{"formula": "chalcopyrite lithium indium ditelluride", "xc": "CHGNet 0.3.0 (machine-learned potential)", "volume [Å³ per atom]": 34}
{"formula": "WTaS4", "case": "vanadium on the tantalum site in a sheet, 1 in every 6 substituted", "xc": "r²SCAN", "density of states within about 0.4 eV of the Fermi level [states/eV per atom]": 0.370}
{"formula": "yttrium orthoniobate (YNbO4)", "sg": "P2/c, No. 13", "case": "(001) surface plane, slab thickness = 7.9 Å", "xc": "GGA-PBEsol", "mean distance to the nearest neighbour [Å]": 1.924, "distance between the film's outermost nuclei [Å]": 7.188, "shortest distance between two atoms [Å]": 1.817}
{"formula": "hexagonal WO3", "sg": "P6/mmm", "case": "(11-20) surface, 8.6 Å film", "xc": "GGA-PBE", "electron affinity [eV]": 6.1, "measured": "WO3 (P21/c): electron affinity 6.4 eV"}
{"formula": "KBBF (Be2KBO3F2)", "xc": "HSE06+D3(BJ)", "calculated widest gap near the Fermi level [eV]": 7.801, "calculated gap between filled and empty levels [eV]": 7.801, "measured": "optical gap 8.45 eV (UV absorption edge)"}
{"formula": "NiCoTi2Si8", "sg": "Cmmm, No. 65", "case": "Mn_Ti, 1 in every 4 substituted", "xc": "r²SCAN", "remark": "doubtful: it includes the strain energy of another functional's geometry", "substitution energy [eV]": 1.4}
{"formula": "zinc-blende aluminium nitride(110) surface", "case": "slab thickness = 9.3 Å", "xc": "GGA-PBE", "electron affinity [eV]": 3.0, "measured": "AlN (phase not stated): electron affinity 1.9 eV (clean surface, approximate)"}
{"formula": "In5P3Sb2(11-20) surface", "sg": "R3m, No. 160", "case": "slab thickness = 8.7 Å", "xc": "r²SCAN", "electron affinity [eV]": 3.8}
{"formula": "Al2NiCo(100) surface", "sg": "P2_1, No. 4", "case": "slab thickness = 13.8 Å", "xc": "GGA-PBE", "mean distance to the nearest neighbour [Å]": 2.402, "distance between the film's outermost nuclei [Å]": 12.28, "shortest distance between two atoms [Å]": 2.354}
{"formula": "MnLi2O2(0001) surface", "sg": "P-3m1, No. 164", "case": "slab thickness = 10.5 Å", "xc": "PBE+U", "largest spin moment on one atom [μB]": 4.505}
{"formula": "HfMg", "sg": "P-6m2", "xc": "GGA-PBE", "formation energy [eV per atom]": 0.1}
{"formula": "L12 FePd3(111) surface", "sg": "Pm-3m, No. 221", "case": "slab thickness = 6.6 Å", "xc": "r²SCAN", "density of states within about 0.2 eV of the Fermi level [states/eV per atom]": 0.706, "spin polarisation near the Fermi level [%]": -40.68, "largest spin moment on one atom [μB]": 3.507}